With DFT-HSE06, we obtain for Sc2AlN3 (space group Immm) a calculated Eg of 1.57 eV.

Calculations on Ba2ZrHfO6 (space group No. 123) with revTPSS yield a calculated Eg of 3.30 eV.

Calculations on HfMoN (space group No. 156) with DFT (LDA) yield a calculated Eg of 0.00 eV.

With AM05, we obtain for vacancy-ordered double perovskite Rb2SnBr6 a calculated Eg of 1.25 eV.

With DFT-PBEsol, we obtain for Ba2PbTiO6 (space group No. 225) (at 5 GPa) a calculated Eg of 1.81 eV.

With HSE06+D3(BJ), we obtain for TiSiO4 (space group F-43m) a calculated Eg of 5.88 eV.

With DFT-PBEsol, we obtain for Ru3Ni (space group No. 47) a calculated Eg of 0.00 eV.

Calculations on a sheet of CdBiS2Cl with HSE06@PBE yield a calculated Eg of 2.15 eV.

Calculations on LaBiAl2O6 (space group No. 155) with DFT-PBE yield a calculated Eg of 2.78 eV.

Calculations on linnaeite (Co3S4) (+0.75% biaxial strain in the (110) plane) with DFT-PBEsol yield a calculated Eg of 0.00 eV.

With DFT-PBE, we obtain for GaAl2P3 (space group No. 9) (+2.4% biaxial strain in the (010) plane) a calculated Eg of 1.53 eV.

With PBE+D3, we obtain for GeSi2N4 (space group No. 6) (-1.5% uniaxial strain along [010]) a calculated Eg of 3.89 eV.

Calculations on ordered Sn0.25Ge0.75 (space group No. 160) (+2% uniaxial strain along [0001]) with DFT-PBEsol yield a calculated Eg of 0.00 eV.

Calculations on SrSbSe2F (space group No. 129) with DFT-HSE06 (remark: doubtful: the gap is so narrow that the bands may be crossed or inverted) yield a calculated Eg of 0.13 eV.

Calculations on HfZrO4 (space group C2/m) with DFT-r2SCAN yield a calculated Eg of 4.70 eV.

In the lab, Mg0.5Zn0.5O (alloy) shows a band gap of 4.5 eV (film). With DFT (LDA), we obtain for MgZnO2 (space group Cm) a calculated Eg of 1.74 eV.

With DFT (LDA), we obtain for MoSeTe (space group No. 187) a calculated Eg of 0.27 eV.

Calculations on LuY2O4Cl (space group P4/mmm) with HSE06@PBE yield a calculated Eg of 3.06 eV.

With rev-vdW-DF2, we obtain for ordered SnS0.5Se1.5 (space group No. 156) a calculated Eg of 0.34 eV.

With PBE+D3(BJ), we obtain for SnMoS4 (space group No. 187) (remark: doubtful: the gap is so narrow that the bands may be crossed or inverted) a calculated Eg of 0.11 eV.

With HSE06@PBE, we obtain for SiGeN2O (space group Cc) (+2% uniaxial strain along [100]) a calculated Eg of 4.99 eV.

With DFT-r2SCAN, we obtain for Ca2TiSnO6 (space group P4/mmm) a calculated Eg of 3.28 eV.

Experiment gives In0.5Al0.5N (alloy, wurtzite, P63mc) an optical gap of 2.56 eV (film, sputtered on sapphire, degenerate n-type 10^20-10^21 cm-3, Burstein-Moss shifted). With GW (G0W0@PBE), we obtain for ordered In0.5Al0.5N (space group No. 115) a calculated Eg of 1.82 eV.

When GaP0.25As0.75 (alloy, F-43m) is measured, the band gap is 1.72 eV (film, photoluminescence). With PBE0@PBE, we obtain for ordered GaP0.25As0.75 (space group No. 38) (-3% biaxial strain in the (001) plane) a calculated Eg of 2.27 eV.